DFT results

DFT-PBEsol predicts that the (110) surface plane of SrN in C2/m, no. 12 (9.0 Å film) has an electronic density of states near the Fermi level (within about 0.2 eV) of 0.781 states/eV per atom. DFT-PBEsol gives the (100) surface of SrNbNO2 in I4cm (5.5 Å film) a theoretical smallest direct gap of 2.133 eV. When bulk SrNbNO2 (alloy, I4/mcm) is measured, the band gap is 1.9 eV (optical absorption edge).